Calculated properties

hybrid DFT (HSE06) predicts that a neutral Va$_\text{O}$ center in CrCdO$_{6}$I (P312, #149) (27 atoms per supercell) (remark: not the ground state) has a computed largest gap near E$_{F}$ of 2.208 eV, a computed gap between the highest occupied and lowest unoccupied levels of 2.208 eV, a net magnetic moment of the simulation cell (spin only) of 9 Bohr magnetons and a largest on-site spin moment of 2.535 Bohr magnetons.

SG4 predicts that Pb$_{4}$SnSe$_{4}$Te (Cm, #8) has a computed band gap E$_{g}$ of 0.17 eV. In experiments on Pb4SnSe4Te (alloy, Fm-3m), the band gap is 0.14 eV (300 K, handbook value).

DFT (LDA) predicts that a LiSrP(11$\bar{2}$0) slab (P$\bar{6}$m2, #187) (d$_{slab}$ = 4.2 Å) (remark: doubtful: it includes the strain energy of another functional's geometry) has a surface energy σ of 0.66 J m⁻².

TASK gives an Al$_{5}$P$_{2}$AsSb$_{2}$(100) slab (Imm2, #44) (d$_{slab}$ = 8.2 Å) a CBM depth below vacuum of 3.75 eV.

PBE0 gives a neutral Va$_\text{Se}$ center in Pb$_{3}$SnS$_{2}$Se$_{2}$ (Cmmm, #65) (32 atoms per supercell) (remark: doubtful: the step to a band edge, which was taken from another method's bands, may not hold here) a computed gap between the highest occupied and lowest unoccupied levels of 0.000 eV.

DFT-PBEsol predicts that a TlNi$_{3}$O$_{6}$(010) slab (C2/m, #12) (d$_{slab}$ = 12.7 Å) has a ⟨d$_{NN}$⟩ of 1.931 Å, a distance between the top and bottom atomic planes of the slab of 11.12 Å and a shortest interatomic distance of 1.760 Å.

DFT (r2SCAN) gives Mg$_{4}$Pt$_{2}$PdAu (R$\bar{3}$m, #166) a volume per atom of 16.0 A^3/atom.

DFT-PBEsol gives a P$_\text{Te}$ center in Nb$_{5}$Te$_{4}$ (I4/m, #87) (on 1 of 12 sublattice sites) a mean density of states in a window of roughly ±0.4 eV centred on E$_{F}$ of 0.599 states/eV per atom.

r2SCAN+rVV10 predicts that a Nb$_\text{Cr}$ center in CrO$_{2}$F$_{2}$ (P2$_{1}$/c, #14) (on 1 of 8 sublattice sites) (remark: doubtful: this method may have relaxed the cell to another structure than the given one) has a substitutional energy of -1.49 eV.

N12 gives Na$_{4}$InBr$_{5}$ (I4/m, #87) (remark: doubtful) a m$_{e}$* of 0.48 m₀.

r2SCAN+rVV10 predicts that the (101) surface of Mg4GaSn5 (P4/mmm) (9.9 Å film) (remark: doubtful) has a mean density of states in a window of roughly ±0.2 eV centred on E$_{F}$ of 0.430 states/eV per atom.

r2SCAN+D3(BJ) gives Sn substituting for Sb (site 1 of 4) in a sheet of Sb4Se3Te3 (25% Sn) (remark: doubtful) an electron work function of 5.11 eV.

MS-B86bl gives a Ge$_\text{Ga}$ center in CaMg$_{5}$Ga$_{2}$ (Immm, #71) (on 1 of 6 sublattice sites) a mean density of states in a window of roughly ±0.4 eV centred on E$_{F}$ of 0.366 states/eV per atom.

DFT (r2SCAN) predicts that a MgLaRhGe$_{2}$(100) slab (I$\bar{4}$m2, #119) (d$_{slab}$ = 12.5 Å) has an electron work function of 3.58 eV.

DFT (r2SCAN) gives a K$_{2}$PbSeTe(010) slab (P2$_{1}$/m, #11) (d$_{slab}$ = 11.3 Å) a CBM depth below vacuum of 2.50 eV.

DFT (r2SCAN) predicts that a neutral Va$_\text{Se}$ center in BiSeO$_{3}$Cl (P2$_{1}$2$_{1}$2$_{1}$, #19) (24 atoms per supercell) has a computed largest gap near E$_{F}$ of 2.164 eV and a computed gap between the highest occupied and lowest unoccupied levels of 2.164 eV.

DFT (r2SCAN) predicts that Zr$_{6}$CoIn$_{2}$ (P$\bar{6}$2m, #189) has a mean density of states in a window of roughly ±0.4 eV centred on E$_{F}$ of 1.070 states/eV per atom.

hybrid DFT (HSE06) predicts that BaSe$_{3}$ (Cmcm, #63) has an a of 8.538 Å, a unit-cell edge length b of 10.79 Å, a c of 5.989 Å, a theoretical density of 4.503 g/cm3, a ⟨d$_{NN}$⟩ of 2.585 Å and a shortest interatomic distance of 2.353 Å. In experiments on BaSe3 (BaS3 type, P-421m), the density is 5.52 g/cm³ (X-ray powder diffraction).

EAM (force field) gives Fe3CoPt4 (P4/mmm) an elastic stiffness c44 of 90.31 GPa, a Poisson's ratio from the Hill-averaged bulk and shear moduli of 0.375, a longitudinal wave velocity of the polycrystalline aggregate of 4.279 km s⁻¹, a polycrystalline shear wave velocity of 1.915 km s⁻¹ and a θ$_{D}$ from elastic constants of 274.6 K.

DFT-PBEsol predicts that As substituting for Sb (site 4 of 6) in In5GaSb6 (Cm) (1 in 18) has a substitutional energy of -0.20 eV.

hybrid DFT (HSE06) predicts that the (100) surface of FePd6Zn5 (C2/m) (13.0 Å film) has an electron work function of 4.54 eV.

DFT (r2SCAN) predicts that GeSiC (I$\bar{4}$m2, #119) has a volume per atom of 14.0 A^3/atom.

DFT (r2SCAN) gives a Nb$_{6}$Mo$_{5}$Rh(001) slab (Immm, #71) (d$_{slab}$ = 20.3 Å) a ⟨d$_{NN}$⟩ of 2.743 Å, a distance between the top and bottom atomic planes of the slab of 18.09 Å and a shortest interatomic distance of 2.695 Å.

HISS gives a (11$\bar{2}$0)-oriented film of BaPdP (thickness: approx. 8 Å, indexing: ordered cell, substitution: Ca for outermost Ba) an IP of 4.01 eV.

DFT-PBEsol gives AgBSe$_{2}$ (I$\bar{4}$2d, #122) an enthalpy of formation of -0.06 eV atom⁻¹.

hybrid DFT (HSE06) gives a (11$\bar{2}$0)-oriented film of Ti$_{2}$GaN (thickness: approx. 9 Å, indexing: ordered cell, substitution: Hf for outermost Ti) (remark: doubtful) an electron work function of 3.31 eV.

DFT-PBEsol gives SmNi₂Sb₂ (100) (P4/nmm, tetragonal) (4.4 Å thick layer) (remark: not the ground state) an electron work function of 4.09 eV.

DFT (r2SCAN) predicts that RhNiPt$_{3}$ (Cm, #8) (remark: doubtful: the average over energy may be far from the value at the Fermi level itself, and can even change the other way) has a mean density of states in a window of roughly ±0.4 eV centred on E$_{F}$ of 1.192 states/eV per atom.

r2SCAN+rVV10 gives a neutral Va$_\text{Sn}$ center in Mg$_{3}$Ir$_{2}$RhSn$_{3}$ (P$\bar{6}$2m, #189) (27 atoms per supercell) a mean density of states in a window of roughly ±0.4 eV centred on E$_{F}$ of 0.454 states/eV per atom.

DFT (LDA) predicts that MgCdZn$_{4}$O$_{6}$ (Cmmm, #65) has a volume per atom of 9.9 A^3/atom.

hybrid DFT (HSE06) predicts that a (110)-oriented film of MgTaPt$_{2}$ (ca. 12 Å thick, outermost magnesium exchanged for indium) (remark: doubtful) has a mean density of states in a window of roughly ±0.2 eV centred on E$_{F}$ of 0.378 states/eV per atom.

DFT (r2SCAN) predicts that a neutral Va$_\text{Ag}$ center in Au$_{5}$Ag$_{2}$ (P$\bar{1}$, #2) (silver-rich, 28 atoms/cell) has a ΔE$_{f}$ of 0.79 eV.